Calculations on Pd₂Y₆C [P2₁/c, No. 14] with HSE06 hybrid DFT yield a formation enthalpy of -0.57 eV/atom. Calculations on Ba2YbTaO6 [Fm-3m] with r2SCAN meta-GGA yield a formation enthalpy of -3.38 eV/atom. With r2SCAN meta-GGA, we obtain for γ-Sr₂GeSe₄ a formation enthalpy of -1.51 eV/atom. With r2SCAN meta-GGA, we obtain for Ga₃Fe₃Mn₂ [Cmmm, No. 65] a formation enthalpy of -0.14 eV/atom. With r²SCAN+U, we obtain for NbCu₁₆Y₇O₃₂ [C2, No. 5] a formation enthalpy of -1.92 eV/atom. Calculations on cubic spinel zinc gallate with HSE06 hybrid DFT yield a formation enthalpy of -1.89 eV/atom. Calculations on Mg₂₇PoSe₂₆ [Fm3̄m, No. 225] with r2SCAN meta-GGA yield a formation enthalpy of -1.42 eV/atom. Calculations on A15 niobium-germanium with r2SCAN meta-GGA yield a formation enthalpy of -0.33 eV/atom. Calculations on Mo3Ge [P42/nbc] with r2SCAN meta-GGA yield a formation enthalpy of 0.01 eV/atom. In experiments on Mo3Ge (Pm-3n), the formation enthalpy is -21 kJ/mol, or -0.0544 eV/atom. Calculations on iridarsenite (iridium diarsenide) with r2SCAN meta-GGA yield a formation enthalpy of -0.56 eV/atom. With r2SCAN meta-GGA, we obtain for pyrite-type ruthenium ditelluride a formation enthalpy of -0.39 eV/atom. As measured, it has a formation enthalpy of -121.1 kJ/mol (powder, 298.15 K, Knudsen effusion mass spectrometry at 860-1030 K). With r2SCAN meta-GGA, we obtain for Ti5VC3 [C2/m] a formation enthalpy of -0.69 eV/atom. With r2SCAN meta-GGA, we obtain for Rh₄Mn [I4/m, No. 87] a formation enthalpy of -0.17 eV/atom. Calculations on Pd3Ag2S [P4132] with r2SCAN meta-GGA yield a formation enthalpy of -0.23 eV/atom. Calculations on Pb₃Hg [P4/mmm, No. 123] with r²SCAN+rVV10 yield a formation enthalpy of 0.01 eV/atom. Calculations on AlGa₂Te₃ [C2/m, No. 12] with r²SCAN+rVV10 yield a formation enthalpy of -0.43 eV/atom. Calculations on Ca3Ir2O9 [R-3c] with r2SCAN meta-GGA yield a formation enthalpy of -1.75 eV/atom. With HSE06 hybrid DFT, we obtain for Pb4TiO10 [P-1] a formation enthalpy of -1.20 eV/atom. Calculations on Li₃BS₃ (lithium orthothioborate) [Pnma, No. 62] with r²SCAN+rVV10 yield a formation enthalpy of -1.17 eV/atom. With r2SCAN meta-GGA, we obtain for LaBN₂ [R3̄c, No. 167] a formation enthalpy of -1.55 eV/atom. With r2SCAN meta-GGA, we obtain for Ta2ReTc [Fm-3m] a formation enthalpy of -0.55 eV/atom. Calculations on Ga₂TeSe [R3m, No. 160] with r²SCAN+rVV10 yield a formation enthalpy of -0.51 eV/atom. With r2SCAN meta-GGA, we obtain for ZrTa63N64 [Fm-3m] a formation enthalpy of -1.00 eV/atom. Calculations on Mn₁₂Th₂P₇ [P6̄, No. 174] with r2SCAN meta-GGA yield a formation enthalpy of -0.72 eV/atom.